Computed values

1. ordered Sn₀.₅Ge₀.₅S (Cmc2₁, orthorhombic): rev-vdW-DF2 effective mass of electrons 0.30 m₀
2. zincblende zinc monosulfide, sheared by +3.6% between the [001] and [110] axes: GGA-PBEsol (remark: without LO-TO splitting) top zone-centre optical mode 282 cm-1; vs experiment: unstrained ZnS (F-43m): highest zone-centre phonon 278 cm⁻¹ (at 16 K, by Raman scattering)
3. B₂NP (R3m, rhombohedral): PET-OMAD-S (machine-learned potential) elastic tensor component C44 177.6 GPa
4. In₄NP₃ (Amm2, orthorhombic): DFT-LDA unit-cell parameter a 3.954 Å, cell length b 7.967 Å, c-axis lattice parameter 11.23 Å, calculated density 5.315 g/cm³, average distance from each atom to its closest neighbor 2.341 Å
5. SnCdSSe, sheet: GGA-PBEsol heat of formation -0.30 eV/atom
6. Ga₃N₂As (Imm2, orthorhombic), sheared by +2.25% between the [100] and [010] axes: GGA-PBE average distance from each atom to its closest neighbor 2.061 Å, shortest As–X distance (X in the first shell) 2.380 Å, longest As–neighbour distance in the first coordination sphere 2.430 Å
7. In₃Al₂GaP₃As₃ (Cm, monoclinic), uniaxial [001] strain of -3%, laterally clamped: GLLB-SC (remark: doubtful) effective mass of electrons 0.13 m₀
8. c-boron nitride: GGA-PBE (remark: without LO-TO splitting) top zone-centre optical mode 1026 cm-1; vs experiment: highest zone-centre phonon 1056 cm⁻¹ (zinc blende (cubic), Raman scattering)
9. copper (Fm3̄m, cubic), at 9 gigapascals: GFN1-xTB (tight binding) atomic volume 12.7 Å3/atom; vs experiment: Cu (Fm-3m) at ambient pressure: volume 11.60 Å³/atom (diffraction)
10. ordered AlSb₀.₂₅As₀.₇₅ (P4̄3m, cubic): GFN1-xTB (tight binding) atomic volume 22.6 Å3/atom
11. Si₃As₄ (P31c, trigonal): GGA-PBEsol atomic volume 22.7 Å3/atom
12. LiFeS2O8 (C2/m), at 4 GPa: PBEsol0 max. atomic spin moment ms 4.273 μ_B; vs experiment: LiFeS2O8 (P21/c) at ambient pressure: ordered moment 4.33 μB (for Fe, 1.85 K, neutron powder diffraction)
13. berndtite (stannic sulfide) (P3̄m1, trigonal), -1.2% [11̄00] uniaxial strain: PBE+D3(BJ) εs 15.1; vs experiment: unstrained SnS2 (P-3m1): static permittivity 6.2 (along c, infrared reflectivity)
14. GaAl3N4 (Pmc21), Pmc21 order with 42% unlike pairs: MACE-MPA-0 (machine-learned potential) heat of formation -1.23 eV/atom
15. PtFe (R-3m), +4.5% shear strain between [0001] and [1-100]: GGA-PBEsol calculated band-gap energy 0.00 eV; vs experiment: unstrained PtFe (P4/mmm): band gap 0 eV (metallic, no gap)
16. VTa2NbC4 (Pmm2): PET-OMAD-S (machine-learned potential) heat of formation -0.60 eV/atom